DFT (PBEsol) gives a neutral Rh vacancy (site 1 of 2) in Rh3Ni (I4/mmm) (32-atom cell) (remark: doubtful) a total magnetization of the cell of 7.072 μ_B. DFT (r2SCAN) predicts that CoPdAu2In (P3m1) has a cell parameter a of 4.304 Å and a unit-cell parameter c of 5.682 Å. hybrid DFT (HSE06) predicts that the (100) MnCd4S4Se surface (I-4) (18.3 Å film) has a nearest-neighbor distance averaged over all atoms of 2.464 Å, a height difference between the highest and lowest nuclei in the film of 18.01 Å and a minimum nearest-neighbour distance of 2.325 Å. DSH gives C substituting for N in NaBa4B3N6 (Im-3m) (1 in 12) a total magnetization of the cell of 1 μ_B. DFT (LDA) predicts that RhSrBaH5 (Imm2) (remark: doubtful: it includes the strain energy of another functional's geometry) has a ΔH_mix relative to Sr2RhH5 (I4mm) and Ba2RhH5 (I4mm) of 10.36 meV per atom. TM predicts that a neutral phosphorus monovacancy (4-fold site) in Cd4CsP3 (P4/mmm) (32-atom cell) (remark: doubtful) has a total magnetization of the cell of 0.985 μ_B. PET-OMAD-S (machine-learned potential) predicts that Al2In4P3As3 (R3) has a bulk modulus of 64 GPa. DFT (r2SCAN) gives the (10-10) surface of Pd2NiAu (R-3m) (5.6 Å film) a surface energy of 1.56 J m-2. DFT (r2SCAN) predicts that a neutral strontium self-interstitial in NiSr2H5 (I4mm) (32-atom cell) (remark: doubtful: the cells may be in different spin or electronic states, so their differences needn't come from the stated change) has a density of states within about 0.4 eV of the Fermi energy of 0.170 states/eV per atom. PBEsol+DMFT gives the (001) Ir4Mn surface (I4/m) (7.6 Å film) (remark: not the ground state) a maximum long-time d-shell magnetic moment in the paramagnetic phase of 3.891 μ_B and a largest instantaneous d-shell moment m_inst of 3.993 μ_B. hybrid DFT (HSE06) predicts that the (11-20) MoW4Nb surface (P3m1) (6.7 Å film) has a calculated band-gap energy of 0.00 eV. PBEsol+SOC gives the (100) UOSe surface (P4/nmm) (5.7 Å film) a magnetic moment per atom of 0.55 Bohr magnetons per atom. r²SCAN+rVV10 predicts that CrTi3Te8 (R-3m) has a density of states within about 0.4 eV of the Fermi energy of 0.341 states/eV per atom, a spin polarization around the Fermi energy of 13.23 % and a largest atomic spin magnetic moment of 3.066 μ_B. DFT (r2SCAN) gives NbTaCN (P3m1) a calculated band-gap energy of 0.00 eV. DFT (PBEsol) predicts that the (101) Al3Pd2Nb surface (P4/mmm) (8.5 Å film) has a density of states within about 0.2 eV of the Fermi energy of 0.515 states/eV per atom. r²SCANh predicts that carbon-site sulfur in Al4CO4 (Cmc21) (1 in 4) has a calculated largest energy gap near the Fermi level of 2.775 eV and a calculated highest occupied to lowest unoccupied eigenvalue gap of 1.631 eV. DFT (PBEsol) gives germanium-site tin (next to 3 Ir) in PdIrMg4Ge2 (P-6m2) (12.5% Sn) a density of states within about 0.4 eV of the Fermi energy of 0.204 states/eV per atom. MACE-MPA-0 (machine-learned potential) predicts that CrW2V5 (I4/mmm) has a cell volume per atom of 13.9 Å^3/atom. MACE-MPA-0 (machine-learned potential) predicts that GaNiV (P-6m2) (remark: without LO-TO splitting) has a highest phonon wavenumber at q = 0 (without LO–TO splitting) of 237 cm⁻¹. DFT (PBEsol) predicts that the (110) RuCrNb2N2 surface (P4mm) (4.3 Å film) has a density of states within about 0.2 eV of the Fermi energy of 0.720 states/eV per atom. DFT (PBEsol) gives Si substituting for Ag in AgInSe2 (R-3m) (1 in 7) a density of states within about 0.4 eV of the Fermi energy of 0.200 states/eV per atom. vdW-DF-cx gives oxygen-site silicon (next to 1 Mg and 2 Mo) in wolframite-type MoMgO4 (P2/c) (1 in 16) a calculated highest occupied to lowest unoccupied eigenvalue gap of 0.147 eV. hybrid DFT (HSE06) predicts that Rb2Ni3S4 (Fmmm) has a cell parameter a of 5.903 Å, a b of 9.952 Å and a unit-cell parameter c of 14.06 Å. Experimentally, Rb2Ni3S4 (Fmmm) has a = 5.862, b = 9.937, c = 13.758 Å (on the paper's own axes). BEEF-vdW gives the (110) ZnZr2Y surface (P4mm) (9.3 Å film) an E_vac − EF of 3.57 eV. HSE12s predicts that YCu2Si2 (Fmmm) has a density of states within about 0.4 eV of the Fermi energy of 0.182 states/eV per atom, a Hill shear modulus of 81.31 GPa, a Young's modulus (Voigt–Reuss–Hill average) of 197.2 GPa, a VRH Poisson's ratio of 0.212, a longitudinal sound speed in the polycrystalline material of 6.242 km/s and a vt (polycrystal) of 3.772 km/s. TM gives RhSrAs (P63/mmc) (remark: doubtful: it includes the strain energy of another functional's geometry) a formation energy from the elements of -0.76 eV per atom. DFT (PBEsol) predicts that a (11-20)-cut slab of Al2Pt4YMg (about 9 Å thick (on the ordered crystal's own axes), with Zn for the outermost Mg) has a density of states within about 0.2 eV of the Fermi energy of 0.448 states/eV per atom. DFT (PBEsol) gives CrNb4N5 (I4/m) a vt (polycrystal) of 3.817 km/s and an elastic Debye temperature θD of 588.7 K. DFT (r2SCAN) gives a (110)-cut slab of GaZr2Y (about 8 Å thick (on the ordered crystal's own axes)) a density of states within about 0.2 eV of the Fermi energy of 1.020 states/eV per atom. DFT (PBEsol) gives PbSn3Se2Te2 (Imm2) a reflectance R at λ = 589 nm of 70.86 %, a real part of the complex refractive index at 589 nm of 4.034, a k (589 nm) of 5.481, a real part of the complex refractive index at 193 nm of 1.373 and a k (193 nm) of 1.926. DD-RSH-CAM gives a neutral gallium monovacancy (site 2 of 3) in Ga3InSc4N8 (P3m1) (48-atom cell) a total magnetization of the cell of 3 μ_B and a largest atomic spin magnetic moment of 0.713 μ_B. HSEsol predicts that PdSe2 (Pa-3) has a density of states within about 0.4 eV of the Fermi energy of 0.440 states/eV per atom.